1. C10H4F2O2Se (Pnma): HSE06+D3 computed smallest direct gap 4.413 eV, hole mass (harmonic mean over directions) 8.587 m_e
2. Zn5SeTe4 (I-4): hybrid DFT (HSE06) computed smallest direct gap 2.138 eV, median energy of the optical transitions 5.535 eV
3. Cs2NaBiBr6 (Fm-3m): DFT (r2SCAN) computed smallest direct gap 3.651 eV
4. Al$_{4}$B$_{3}$P$_{3}$As$_{4}$ (R3m): vdW-DF-C09 computed smallest direct gap 0.653 eV
5. silver orthothiophosphate (Ag$_{3}$PS$_{4}$) (I-42m), -3% biaxial strain in the (001) plane: GW (G0W0@HSE06) computed smallest direct gap 2.759 eV; vs lab value: unstrained Ag3PS4 (Pmn21): band gap 2.43 eV (powder, diffuse reflectance)
6. Nb$_{3}$TeI$_{7}$ (P3m1): rev-vdW-DF2 computed smallest direct gap 0.436 eV
7. stannic selenide (SnSe$_{2}$) (R-3m), +3% uniaxial strain along [11-20]: HSE03 computed smallest direct gap 1.075 eV; vs lab value: unstrained SnSe2 (P-3m1): smallest direct gap 1.62 eV (optical measurement)
8. PbCaBa (Pnma): DFT (r2SCAN) computed smallest direct gap 0.549 eV
9. beta-quartz silicon(IV) oxide: DFT-LDA computed smallest direct gap 6.009 eV; vs lab value: SiO2 (P42/mnm): optical gap 8.75 eV (single crystal, 290 K, optical absorption threshold)
10. In6MoO12 (R-3): DFT (PBEsol) computed smallest direct gap 2.237 eV
11. XeC$_{2}$O$_{4}$F$_{2}$ (C2/m), at 0.5 GPa: rVV10 computed smallest direct gap 3.112 eV
12. HgI (I4/mmm): rev-vdW-DF2 computed smallest direct gap 1.666 eV
13. C$_{20}$H$_{14}$N$_{2}$O$_{2}$ (P-1): r²SCAN+D3(BJ) computed smallest direct gap 2.079 eV
14. LiAgB2S4 (I-4), +1.12% shear strain between [110] and [001]: hybrid DFT (HSE06) computed smallest direct gap 3.469 eV, energy relative to the unstrained cell 0.319 meV/atom, shear stress 0.585 GPa
15. lutetium(III) fluoride (LuF$_{3}$) (P6$_{3}$/mmc): DFT (PBEsol) computed smallest direct gap 7.683 eV
16. Bi$_{2}$Sb$_{4}$SeTe$_{8}$ (P3m1): rev-vdW-DF2 (remark: doubtful: the gap is so narrow that the bands may be crossed or inverted) computed smallest direct gap 0.085 eV
17. Pt$_{2}$ZrS$_{6}$ (C2/m), -0.5% uniaxial strain along [010]: rev-vdW-DF2 computed smallest direct gap 0.961 eV
18. MgZn2O3 (P3m1), +1.2% uniaxial strain along [11-20]: GW (G0W0@r²SCAN) computed smallest direct gap 3.011 eV; vs lab value: MgZn2O3 (alloy, P63mc): band gap 3.99 eV (film, optical transmission)
19. carbon diselenide (CSe$_{2}$) (P4$_{2}$/mnm): DD-RSH-CAM computed smallest direct gap 4.140 eV
20. LaAlTeSe (Pm), -2.25% uniaxial strain along [010], other dimensions held: DFT (PBEsol) computed smallest direct gap 0.591 eV
21. WBa$_{2}$O$_{5}$ (Pnma), +0.75% shear strain between [001] and [100]: hybrid DFT (HSE06) computed smallest direct gap 4.360 eV, energy relative to the unstrained cell 0.116 meV/atom, shear stress 0.365 GPa; vs lab value: unstrained WBa2O5 (Pnma): band gap 3.9 eV (powder, UV-vis diffuse reflectance)
22. AlIn$_{4}$AgSe$_{8}$ (P-42m): hybrid DFT (HSE06) computed smallest direct gap 1.477 eV
23. Pb$_{2}$SeBr$_{2}$ (R-3m), -3.6% uniaxial strain along [1-100], other dimensions held: rev-vdW-DF2 computed smallest direct gap 1.316 eV
24. In$_{3}$LiP$_{2}$Te$_{2}$ (P-4m2): CAM-B3LYP computed smallest direct gap 4.165 eV
25. hexagonal cadmium monosulfide, +1% uniaxial strain along [1-100]: PBEsol+SOC computed smallest direct gap 0.972 eV; vs lab value: unstrained CdS (greenockite, P63mc): band gap 2.4 eV
26. C8H8ClNO6 (P-1), at 6 GPa: HSE06+D3 computed smallest direct gap 3.758 eV, hole mass (harmonic mean over directions) 2.771 m_e
27. LiAlSiGeO6 (P2), +1% biaxial strain in the (010) plane: PBEsol+D3(BJ) computed smallest direct gap 4.586 eV
28. AuAgCl6 (P312): ωB97X (remark: doubtful) computed smallest direct gap 5.706 eV
29. AuYSrS$_{3}$ (P2$_{1}$/m): revM11 computed smallest direct gap 5.602 eV
30. zinc telluride (ZnTe) (P4$_{2}$/mnm): hybrid DFT (HSE06) computed smallest direct gap 2.427 eV; vs lab value: ZnTe (F-43m): band gap 2.2 eV (approximate)
31. Hf$_{2}$Au$_{4}$Se$_{5}$S (Pm): HSEsol computed smallest direct gap 0.714 eV
32. ZnS (Cmcm): mBJ computed smallest direct gap 3.491 eV; vs lab value: ZnS (sphalerite, F-43m): band gap 3.8 eV (p-type)